gallium(II) sulfide (GaS) [R-3m, no. 166] by PBEsol+D3(BJ) → calculated E<sub>g</sub> 1.28 eV; vs observed: GaS (3-layer polytype, R-3m): band gap 2.55 eV (film, room-temperature photoluminescence)
Zr<sub>3</sub>MoRu<sub>2</sub>Si<sub>3</sub> [Amm2, no. 38] by HSE06 hybrid DFT → calculated E<sub>g</sub> 0.00 eV
PdRhIn<sub>2</sub> [Fm-3m, no. 225] by HISS+SOC → calculated E<sub>g</sub> 0.00 eV
Ti<sub>2</sub>RuPdGa<sub>2</sub> [P-6m2, no. 187], at 12 GPa by HSE06 hybrid DFT → calculated E<sub>g</sub> 0.00 eV
ringwoodite (magnesium orthosilicate), -3.6% biaxial strain in the (001) plane by HSE06 hybrid DFT → calculated E<sub>g</sub> 7.40 eV; vs observed: unstrained Mg2SiO4 (forsterite, Pnma): band gap 7.8 eV
YOF [P21/c] by DD-RSH-CAM+SOC → calculated E<sub>g</sub> 8.68 eV; vs observed: YOF (R-3m): band gap 7.2 eV (powder)
In<sub>3</sub>AlAs<sub>2</sub>Sb<sub>2</sub> [Pmm2, no. 25], +3% uniaxial strain along [010] by GW (G0W0 from r²SCAN) → calculated E<sub>g</sub> 0.35 eV
Pb<sub>5</sub>Sn<sub>3</sub>Se<sub>8</sub> [R-3m, no. 166], on the lattice of Cd5Sn3Se8 by DFT (PBEsol) → calculated E<sub>g</sub> 0.00 eV
MnFe<sub>2</sub>Ga<sub>3</sub> [Cmmm, no. 65] by HSE06 hybrid DFT → calculated E<sub>g</sub> 0.00 eV
Rb<sub>4</sub>Pd<sub>2</sub>Se<sub>3</sub>S [Cm, no. 8] by HSE06 hybrid DFT → calculated E<sub>g</sub> 1.96 eV
scandium oxysulfide (Sc<sub>2</sub>O<sub>2</sub>S) [P-3m1, no. 164] by PBEsol0 → calculated E<sub>g</sub> 3.88 eV
Sn<sub>7</sub>Ge<sub>4</sub>Si [P3m1, no. 156], +1.6% biaxial strain in the (0001) plane by PBEsol+D3(BJ) → calculated E<sub>g</sub> 0.00 eV
Al<sub>2</sub>NP [P-4m2, no. 115], -0.8% uniaxial strain along [100] by HSE06 hybrid DFT → calculated E<sub>g</sub> 0.00 eV
Li<sub>2</sub>AcGaSe<sub>3</sub>S [Cm, no. 8] by HSE06 hybrid DFT → calculated E<sub>g</sub> 2.89 eV
CuAu-ordered InGaP<sub>2</sub> [P-4m2, no. 115] by DD-RSH-CAM → calculated E<sub>g</sub> 1.75 eV; vs observed: InGaP2 (phase not stated): band gap 1.86 eV (lattice-matched to GaAs; varies with ordering)
KCaBN<sub>2</sub> [I-4m2, no. 119] by DFT (PBEsol) → calculated E<sub>g</sub> 1.48 eV